rhombohedral LuBiO3 (R3c) | r2SCAN+rVV10 | compression modulus: 83 GPa
rhombohedral Ag4Sn3Se8 (R-3m) | r2SCAN+rVV10 | compression modulus: 61 GPa
monoclinic Na4ZnO3 (Cc) | r2SCAN+U | compression modulus: 52 GPa
L12 TaRh3 (Pm-3m) | DFT-r2SCAN | compression modulus: 287 GPa
monoclinic Ag2PbS3 (P2_1/c) | DFT-r2SCAN | compression modulus: 24 GPa
monoclinic RbPd3O6 (C2/m) | DFT-r2SCAN | compression modulus: 55 GPa
monoclinic Na5BiO5 (C2/m) | DFT-r2SCAN | compression modulus: 67 GPa
defect chalcopyrite HgGa2Te4 (I-4) | DFT-r2SCAN | compression modulus: 31 GPa
hexagonal GdPd2Al3 (P6/mmm) | DFT-r2SCAN | compression modulus: 121 GPa
orthorhombic Nd3Rh3Si (Cmcm) | DFT-r2SCAN | compression modulus: 96 GPa
wurtzite GaSb | DFT-r2SCAN | compression modulus: 53 GPa [experimental value: GaSb (zincblende, F-43m): bulk modulus = 57 GPa]
MnP-type CrP | DFT-PBEsol | compression modulus: 222 GPa
Cu3Au-type Mn3Ge | DFT-r2SCAN | compression modulus: 84 GPa [experimental value: Mn3Ge (hexagonal kagome, antiferromagnetic, P63/mmc): bulk modulus = 65.9 GPa (single crystal, 300 K, resonant ultrasound spectroscopy)]
rhombohedral Sc3Rh4Cu (R-3m) | DFT-r2SCAN | compression modulus: 158 GPa
double perovskite Sr2LuBiO6 | r2SCAN+rVV10 | compression modulus: 139 GPa
rhombohedral Pm4HgS2 (R-3m) | r2SCAN+rVV10 | compression modulus: 66 GPa